First-principles data

Cu2 O1 (Cmcm) | HSEsol | V/N 13.2 Å3/atom [experimental value: Cu2 O1 (Pn-3m): volume 12.97 Å³/atom (diffraction)]
LiPr2Se3H (Immm) | MACE-MPA-0 (machine-learned potential) | V/N 21.6 Å3/atom
L12 TaCo3 (Pm-3m) | DFT (PBEsol) | V/N 11.6 Å3/atom [experimental value: volume 12.36 Å³/atom (diffraction)]
Hf1 Sb2 (I4/mcm) | DFT (PBEsol) | V/N 23.1 Å3/atom [experimental value: Hf1 Sb2 (Pnnm): volume 24.00 Å³/atom (diffraction)]
Co2 Cr1 (Immm) | MACE-MPA-0 (machine-learned potential) | V/N 10.7 Å3/atom
Ge1 Ni2 (P63/mmc), +1% biaxial strain in the (0001) plane | HSE06 hybrid DFT | V/N 11.6 Å3/atom
Sc4 Se3 Si1 (I4/mmm), -2% uniaxial strain along [100] | DFT (PBEsol) | V/N 19.4 Å3/atom
N2 O1 S3 (Cc), at 4 GPa | HSE06+D3(BJ) | V/N 15.0 Å3/atom
Cd1 K1 Na1 Sn1 (F-43m) | PET-MAD-S 1.6 (machine-learned potential) | V/N 27.0 Å3/atom
Co1 Ru1 Si3 V1 (R3m), at 12 GPa | DFT-LDA | V/N 12.9 Å3/atom
Li3 S1 Sb1 Se3 (Cm) | DFT (PBEsol) | V/N 23.8 Å3/atom
B1 Mg3 N3 (P4/mmm), +2% biaxial strain in the (001) plane | DFT (PBEsol) | V/N 11.0 Å3/atom [experimental value: unstrained B1 Mg3 N3 (P63/mmc): volume 12.46 Å³/atom (diffraction)]